{"compound": "normal spinel zinc orthostannate", "method": "r2SCAN+D3(BJ)-ATM", "formation energy [eV per atom]": -1.64}
{"compound": "HfNbAlC", "space_group": "P-3m1, no. 164", "method": "PBEsol", "density of states within about 0.2 eV of the Fermi level [states/eV per atom]": 0.308}
{"compound": "Al2PSb", "space_group": "P3m1, no. 156", "method": "PBEsol", "volume [Å³ per atom]": 24.6}
{"compound": "IrPdGe(100) surface", "space_group": "P4/nmm, no. 129", "system": "9.7 Å thin film", "method": "PBEsol", "remark": "doubtful: it includes the strain energy of another functional's geometry", "surface energy [J/m²]": 1.60}
{"compound": "HgFeAl4S8", "space_group": "F-43m", "system": "neutral S vacancy (next to 3 Al and 1 Fe), 28-atom cell, from the pure elements", "method": "PBEsol", "remark": "doubtful", "formation energy [eV]": 3.60}
{"compound": "LaCu2InO4(010) surface", "space_group": "C2/m, no. 12", "system": "9.1 Å thin film", "method": "HSE06", "calculated smallest direct gap [eV]": 2.501}
{"compound": "Sn2SSe", "space_group": "P21/m", "system": "sheet, 1 layer", "method": "rev-vdW-DF2", "hole mass (harmonic mean over directions) [m_e]": 0.295}
{"compound": "SnC", "space_group": "P63mc", "system": "neutral Sn interstitial, 36-atom cell, Sn-rich", "method": "LDA", "remark": "doubtful: it includes the strain energy of another functional's geometry", "formation energy [eV]": 6.45}
{"compound": "CaCd2Sb2(10-11) surface", "space_group": "P-3m1, no. 164", "system": "10.6 Å thin film", "method": "PBEsol", "ionization potential [eV]": 4.36}
{"compound": "TiPdGe(10-10) surface", "space_group": "P-62m, no. 189", "system": "9.6 Å thin film", "method": "PBE", "work function [eV]": 4.42}
{"compound": "Nb2Mn(0001) surface", "space_group": "P-3m1, no. 164", "system": "5.7 Å thin film", "method": "PBEsol", "remark": "doubtful: it includes the strain energy of another functional's geometry", "surface energy [J/m²]": 2.57}
{"compound": "Ti3O5", "space_group": "Cmcm", "system": "(001) surface, 14.9 Å film", "method": "PBEsol", "surface energy [J/m²]": 1.11}
{"compound": "MgCd4STe4", "space_group": "Cm", "system": "(010) surface, 9.1 Å film", "method": "LDA", "remark": "doubtful: it includes the strain energy of another functional's geometry", "surface energy [J/m²]": 0.39}
{"compound": "Mg3ZnS4(110) surface", "space_group": "P4/mmm, no. 123", "system": "12.7 Å thin film", "method": "RPBE", "electron affinity [eV]": 3.33}
{"compound": "cadmium(II) chloride", "space_group": "R-3m, no. 166", "system": "two-dimensional crystal, 3L", "method": "r2SCAN", "electron affinity [eV]": 4.10}
{"compound": "Ta2W2Mo(110) surface", "space_group": "I4mm, no. 107", "system": "9.1 Å thin film", "method": "PBEsol", "density of states within about 0.2 eV of the Fermi level [states/eV per atom]": 0.755}
{"compound": "ReRuB4", "space_group": "P-6m2, no. 187", "system": "neutral ruthenium-site vacancy (VRu), vs. pure elements, 24 atoms/cell", "method": "LDA", "remark": "doubtful: it includes the strain energy of another functional's geometry", "formation energy [eV]": 4.49}
{"compound": "VMoN2(10-10) surface", "space_group": "P-3m1, no. 164", "system": "9.6 Å thin film", "method": "PBEsol", "density of states within about 0.2 eV of the Fermi level [states/eV per atom]": 0.493}
{"compound": "ScBi2AlO6", "space_group": "R3, no. 146", "system": "germanium-on-bismuth substitution (GeBi) (site 1 of 2), site fraction 1/6", "method": "LDA", "net spin moment of the cell [μB]": 1, "largest spin moment on one atom [μB]": 0.325}
{"compound": "molybdenum(IV) sulfide", "system": "two-dimensional crystal", "method": "LDA", "ionization potential [eV]": 6.15}
{"compound": "tantalum(V) oxide(100) surface", "space_group": "Cmmm, no. 65", "system": "5.8 Å thin film", "method": "PW91", "calculated smallest direct gap [eV]": 2.554, "measured": "bulk Ta2O5 (Amm2): band gap = 4.0 eV (powder, diffuse reflectance)"}
{"compound": "Zr4N4Cl3Br", "system": "sheet", "method": "r2SCAN", "lattice constant a [Å]": 7.120, "lattice constant b [Å]": 8.247, "mean distance to the nearest neighbour [Å]": 2.314, "height between the outermost atoms [Å]": 5.821, "mean distance from Br to its 2 nearest neighbours [Å]": 2.763}
{"compound": "VW3(010) surface", "space_group": "Cmmm, no. 65", "system": "8.9 Å thin film", "method": "WC", "remark": "doubtful: it includes the strain energy of another functional's geometry", "surface energy [J/m²]": 3.40}
{"compound": "Sc5In2N7", "space_group": "Immm, no. 71", "system": "mercury-on-indium substitution (HgIn), site fraction 1/4", "method": "r2SCANh", "calculated widest gap near the Fermi level [eV]": 1.370, "calculated gap between filled and empty levels [eV]": 0.000}